Calculated properties

CaCu2Al (space group R-3m) | SOGGA | calculated E_gap 0.00 eV
Sc5SiSe4 (100) (space group I4/m), 17.1 Å thick | HSEsol | near-Fermi-level density of states (DOS, window half-width ≈ 0.2 eV) 0.341 states/eV per atom
Ti2WMoTe8 (space group Pmm2), point defect Ta_Mo, 1 of 4 replaced | rVV10 | substitutional energy -0.35 eV
WAl3 (space group Pmm2), point defect Ta_W, 1 of 8 replaced | DFT (r2SCAN) | substitutional energy -0.37 eV
chalcopyrite cadmium germanium diphosphide, point defect Fe_Cd, 1 of 8 replaced | TM | calculated maximum gap around the Fermi energy 0.384 eV | calculated E_LUMO − E_HOMO 0.384 eV [expt.: undoped CdGeP2 (I-42d): band gap 1.8 eV]
PbSn2Te3 (100) (space group Immm), 9.0 Å thick | hybrid DFT (HSE06) | IP 4.75 eV
tristrontium diarsenide (Sr3As2) (space group Immm), (100) surface plane, 13.7 Å thick | PET-OMAD-S (machine-learned potential) | surface energy σ 0.68 J/m2
silicon(IV) selenide (SiSe2) (space group P2_1/c), point defect Bi_Se (site 2 of 4), 1 of 16 replaced | DFT (LDA) | total magnetization of the cell 0.999 Bohr magnetons | largest on-site spin moment 0.772 Bohr magnetons
Ni2In3 (space group P-3m1), (11-20) surface, 8.7 Å film | DFT-PBEsol | calculated E_gap 0.00 eV
Nb3Au2 (space group I4/mmm), vanadium-on-niobium substitution (next to 2 Au and 12 Nb), 1 of 15 replaced | TM | near-Fermi-level density of states (DOS, window half-width ≈ 0.4 eV) 0.675 states/eV per atom
Y4HfZrO10 (space group P-1), point defect N_O (site 4 of 5), 1 of 20 replaced | HISS (remark: doubtful) | calculated maximum gap around the Fermi energy 3.697 eV
ordered Sn0.3125Ge0.6875 (space group P1) | BEEF-vdW | near-Fermi-level density of states (DOS, window half-width ≈ 0.4 eV) 0.095 states/eV per atom